We ran r²SCAN0 on Cs2ZnSn3Se8 in P212121, no. 19 (after r2SCAN+rVV10 structural relaxation) and found that its theoretical direct gap Eg^dir is 2.88 eV. As measured, it has a band gap of 2.12 eV (orthorhombic).
We ran r²SCAN0 on cubic RuSe2 and found that its average volume per atom is 17.4 Å³/atom. As measured, RuSe2 (Pa-3) has a volume of 17.41 Å³/atom (diffraction).
We ran r2SCAN on carlinite (Tl2S) and found that its theoretical band-gap energy is 1.08 eV. When it is measured, the band gap is 1.12 eV (anti-CdI2-type superstructure, optical absorption).
We ran r²SCAN+rVV10 on DyFeO3 in Pnma (remark: 4f moments left out) and found that its m_spin(Fe) is 3.79 μB.
When delafossite CuInO2 in R-3m is calculated with PBE0, the lattice parameter along the a axis is 3.309 Å and the cell length c is 17.334 Å. In the lab, CuInO2 (R-3m) shows a = 3.292, c = 17.388 Å (diffraction).
We ran optB88-vdW on perovskite KCoF3 and found that its lattice parameter along the a axis is 4.071 Å. As measured, it has a = 4.071 Å (cubic perovskite, X-ray diffraction).
We ran B3LYP on hexagonal perovskite Ba5Nb4O15 and found that its lattice parameter along the a axis is 5.858 Å and its cell length c is 11.964 Å. Measurements on Ba5Nb4O15 (P-3m1) find a = 5.788, c = 11.778 Å (5H).
When eitelite Na2Mg(CO3)2 is calculated with vdW-DF3-opt2, the average volume per atom is 10.4 Å³/atom. In the lab, it shows a volume of 10.54 Å³/atom (diffraction).
When CuSO4·5H2O in P-1, no. 2 is calculated with rVV10, the lattice parameter along the a axis is 6.009 Å, the b is 6.045 Å, the cell length c is 10.717 Å, the unit-cell parameter α is 77.44 degrees, the unit-cell angle β is 82.39 degrees and the interaxial angle gamma is 72.82 degrees. Experimentally, CuSO4·5H2O (P-1) has a = 5.968, b = 6.096, c = 10.637 Å (single crystal, 100 K, single-crystal X-ray diffraction, on the paper's own axes).
We ran PBEsol on D023 ZrAl3 and found that its lattice parameter along the a axis is 3.987 Å and its cell length c is 17.178 Å. In experiments on it, a = 4.01, c = 17.3 Å (D0_23).
We ran PBE+D3 on CrF2 in P21/c, no. 14 (remark: D3 may have made this false) and found that its lattice parameter along the a axis is 3.651 Å, its b is 4.632 Å, its cell length c is 5.496 Å and its unit-cell angle β is 121.28 degrees. Measurements on it find a = 3.513, b = 4.713, c = 5.565 Å (293 K, powder XRD, on the paper's own axes).
We ran LDA on C15 HfV2 in Fd-3m and found that its bulk modulus B is 169 GPa. As measured, HfV2 (Fd-3m) has a bulk modulus of 117 GPa (sound velocity).
We ran HISS on Cs2Hg3S4 in Ibam (on the r2SCAN+rVV10 structure) and found that its theoretical band-gap energy is 3.36 eV. Experimentally, Cs2Hg3S4 (Ibam) has a band gap of 2.81 eV (direct).
When CdP4 in P21/c, no. 14 is calculated with PBEsol, the ΔEf is -0.08 eV/atom.
When NaCl-type SrS is calculated with revPBE+D3, the high-frequency dielectric constant is 4.64. Experimentally, it has an electronic permittivity of 4.36 (rock-salt).
We ran RPBE on CuHg(SeO3)2 in P21/c, no. 14 (remark: it relaxed far from the starting structure) and found that its ΔEf is -0.54 eV/atom.
When GdFeO3 perovskite is calculated with RPBE (remark: the highest polar mode's), the TO phonon frequency at Γ is 484 cm⁻¹.
We ran B3LYP on cubic BAs in F-43m, no. 216 and found that its lattice parameter along the a axis is 4.822 Å. In experiments on BAs (F-43m), a = 4.777 Å (cubic, 298 K).
When double perovskite Ba2NiWO6 is calculated with HSE06+D3, the m_spin(Ni) is 1.74 μB. In experiments on it, the ordered moment is 2.3 μB (perovskite, for Ni, neutron diffraction).
When RuO2 in P42/mnm, no. 136 is calculated with r²SCAN0, the lattice parameter along the a axis is 4.480 Å and the cell length c is 3.097 Å. Experiment gives it a = 4.49, c = 3.106 Å.
When K2Si4O9 in P63/m, no. 176 is calculated with HSE06, the ΔEf is -2.73 eV/atom. Experiment gives K2Si4O9 (phase not stated) a formation enthalpy of -4315.8 kJ/mol, or -2.982 eV/atom (298 K).
When LiF is calculated with r²SCAN+D3, the average volume per atom is 7.8 Å³/atom. Experiment gives it a volume of 8.17 Å³/atom (diffraction).
When tetragonal scheelite BiVO4 is calculated with PBEsol, the average volume per atom is 12.6 Å³/atom. Measurements on BiVO4 (Pbcn) find a volume of 13.51 Å³/atom (diffraction).
When Cs2ZnGe3Se8 in P212121 is calculated with PBE+D3, the lattice parameter along the a axis is 7.585 Å, the b is 12.431 Å and the cell length c is 17.662 Å. In the lab, it shows a = 7.576, b = 12.619, c = 17.654 Å (293 K, diffraction, on the paper's own axes).